- WSSe (space group P-3m1), sheet, 2 layers: DFT (LDA) E_vac − E_VBM 4.71 eV
- VW (space group Cmmm), (100) surface, 6.2 Å film: DFT-PBE N(E) within ~0.2 eV of E_F 1.911 states/eV per atom
- monoclinic ordered BiSbSe1.5Te1.5 (space group Pm, #6): PBE+D3(BJ) mean spacing of neighbouring layers 9.706 angstrom
- trigonal AsSbCl3I3 (space group P3, #143): r2SCAN+D3(BJ) average volume per atom 37.6 A^3/atom
- orthorhombic NbWMo (010) surface (space group Fmm2, #42), film 4.5 angstroms in thickness: PET-OMat-S (machine-learned potential) E_surf 2.63 J m-2
- SnSi4C5 (space group P3m1), B substituting for C (site 4 of 5), 1 in 15: DFT-PBE lattice constant a 3.197 angstrom, c 13.24 angstrom, average distance from the dopant site to its 3 nearest neighbors 1.981 angstrom, relative change in volume per atom 0.899 %
- HfO2 (space group P42/nmc), (100) surface, 8.9 Å film: PBE0@PBE E_vac − E_VBM 6.67 eV
- rhombohedral ordered Mg0.5Cd0.5SnO3 (space group R3, #146): r2SCAN0 calculated electronic band gap 4.53 eV
- cubic Tl2SnCl6 (space group Fm-3m, #225): PET-MAD-S 1.6 (machine-learned potential) average volume per atom 28.0 A^3/atom; vs expt.: volume 27.53 Å³/atom (diffraction)
- monoclinic Co2Cu (001) surface (space group P2/m, #10), film 18.2 angstroms in thickness: DFT-PBE (remark: doubtful: it includes the strain energy of another functional's geometry) E_surf 1.92 J m-2
- hexagonal ordered PdSe0.5Te0.5 (11-20) surface (space group P-6m2, #187), film 8.1 angstroms in thickness: DFT (LDA) N(E) within ~0.2 eV of E_F 0.570 states/eV per atom
- LiI, (001) film, about 15 Å thick: r2SCAN+rVV10 conduction band minimum below the vacuum level 1.21 eV